compound; symmetry; system; theory; result; measured
α-W(110) surface; -; 11.2 Å thick film; PBEsol; density of states within about 0.2 eV of the Fermi level 0.675 states/eV per atom; -
CaMnSi; No. 129; -; PBE+D2; "density of states within about 0.2 eV of the Fermi level 0.723 states/eV per atom; spin polarisation near the Fermi level -17.47 %; largest spin moment on one atom 2.048 μB"; ordered moment 3.27 μB (powder, for Mn, neutron diffraction)
AuCuSn; -; (001)-oriented slab, thickness: approx. 13 Å; PW91; density of states within about 0.2 eV of the Fermi level 0.459 states/eV per atom; -
Al2CoIr; -; (110)-oriented slab, thickness: approx. 8 Å; LDA; density of states within about 0.2 eV of the Fermi level 0.628 states/eV per atom; -
Co3O6Pd2Pt(100) surface; No. 12; 14.7 Å thick film; PBE; density of states within about 0.2 eV of the Fermi level 0.403 states/eV per atom; -
Au3Pd(100) surface; No. 12; 4.7 Å thick film; PBE; density of states within about 0.2 eV of the Fermi level 0.436 states/eV per atom; -
HfZr2N3; P-3m1; (10-10) surface, 8.3 Å film; PBE; density of states within about 0.2 eV of the Fermi level 0.470 states/eV per atom; -
Ni2B; I4/mcm; -; PBE+rVV10L; density of states within about 0.2 eV of the Fermi level 0.608 states/eV per atom; -